Simulation summary

Crystal  Space group  Case  measured  Method  Remark  Result
ordered In₀.₂₅Ga₀.₂₅Al₀.₅As₀.₂₅Sb₀.₇₅  Pm  +1% [010] uniaxial strain  -  MACE-MPA-0 (machine-learned potential)  -  strain energy per atom 0.540 meV atom⁻¹; axial stress under uniaxial loading (tensile positive) 0.586 GPa
Tl₃GeF₇  P4/mbm  (001)-plane biaxial strain: +1.6%, cell clamped out of plane  -  PBEsol  -  electron effective mass 0.50 m_0
Ag6GeMoS8  Pm  -  -  PBEsol  -  volume per atom 22 Å3/atom
ordered Cd₀.₅Hg₀.₅S  R3m  +1% [112̄0] uniaxial strain  -  PET-MAD-S 1.6 (machine-learned potential)  -  strain energy per atom 0.301 meV atom⁻¹; axial stress under uniaxial loading (tensile positive) 0.374 GPa
PbSi₃C₂Ge₂  P3m1  using the SnSi₃C₂Ge₂ cell parameters  -  GFN1-xTB (tight binding)  -  electronic density of states near the Fermi level (within about 0.2 eV) 0.230 states/eV per atom
In4TeSeS2  P3m1  -  -  rVV10  -  volume per atom 30 Å3/atom
Pb₂SbNbO₆  Pmm2  -  -  vdW-DF-cx  -  calculated electronic band gap 0.7 eV
Al₂YN₃  P3̄m1  -  -  PBEsol  -  mass per unit volume 4.980 g/cc; average distance from each atom to its closest neighbor 2.138 angstrom; unit cell dimension a 3.081 angstrom; unit-cell edge length c 7.497 angstrom; Al-site bond length averaged over the 6 nearest neighbours 2.110 angstrom
B2 TiNi  Pm3̄m  -  -  PBEsol  -  electronic density of states near the Fermi level (within about 0.2 eV) 1.350 states/eV per atom; mean magnitude of the group velocity on the Fermi surface 3.491 10⁵ m/s
ZrS2  P42/nmc  -  ZrS2 (C6 (CdI2 type), P-3m1): density = 3.87 g/cm³ (298 K)  PBEsol  -  mass per unit volume 4.296 g/cc; average distance from each atom to its closest neighbor 2.538 angstrom; unit cell dimension a 4.368 angstrom; unit-cell edge length c 6.295 angstrom; minimum Zr–neighbor distance d_min 2.538 angstrom
Mo₂WN₃  P3̄m1  -  -  SCAN  -  electronic density of states near the Fermi level (within about 0.4 eV) 0.445 states/eV per atom
SnMgGe₂O₇  C2  -  -  MACE-MPA-0 (machine-learned potential)  -  incompressibility 133 GPa
ordered SnS₀.₅SeTe₀.₅  P3m1  biaxially strained by +1% in the (0001) plane  -  PBEsol+D3(BJ)  -  electronic density of states near the Fermi level (within about 0.2 eV) 0.217 states/eV per atom
barium tin oxide  Imma  input space group Pnma, No. 62  -  PBE  doubtful: it includes the strain energy of another functional's geometry  ΔEf -2.2 eV per atom
ordered Mg₀.₅Cd₀.₅S  P3m1  -  -  PBEsol  -  lowest zone-center optical phonon frequency (negative if imaginary) 28.98 cm⁻¹; ⟨ε∞⟩ 5.048; zero-frequency electronic refractive index (directional average) 2.247
InAl2P3  P3m1  -  -  PBE  -  lowest zone-center optical phonon frequency (negative if imaginary) 64.96 cm⁻¹; ⟨ε∞⟩ 8.931
ordered Sn₀.₅Ge₀.₅Te  -  sheet, both in-plane lattice constants changed by +1%  -  GLLB-SC  -  direction-averaged hole mass mh (harmonic mean) 0.112 m_0
ZrSiP2I2  Pm  at 0.5 GPa  -  r²SCAN+D3(BJ)  -  volume per atom 29 Å3/atom
NiRhRu₂  Pmmm  -  -  AM05  -  electronic density of states near the Fermi level (within about 0.2 eV) 1.344 states/eV per atom; mean magnitude of the group velocity on the Fermi surface 3.283 10⁵ m/s
ordered Ge₀.₃₇₅Si₀.₆₂₅  Cm  -  -  PBEsol  -  d_min(Si–first shell) 2.352 angstrom; d_max from Si to its first coordination shell 2.401 angstrom
MgCd₆SeTe₆  Cm  -  -  WC  doubtful: it includes the strain energy of another functional's geometry  ΔEf -0.5 eV per atom
Al₂GaInSc₈N₁₂  P1̄  -  -  r2SCAN  doubtful  static relative permittivity 42
B₂NP  R3m  (0001)-plane biaxial strain: +3%, cell clamped out of plane  -  PBE  without LO-TO splitting  maximum zone-center phonon frequency (no LO-TO splitting) 938 cm⁻¹
hexagonal manganese antimonide  -  biaxially strained by +1% in the (0001) plane  unstrained MnSb (P63/mmc): volume = 21.26 Å³/atom (diffraction)  SevenNet-0 (machine-learned potential)  -  volume per atom 21 Å3/atom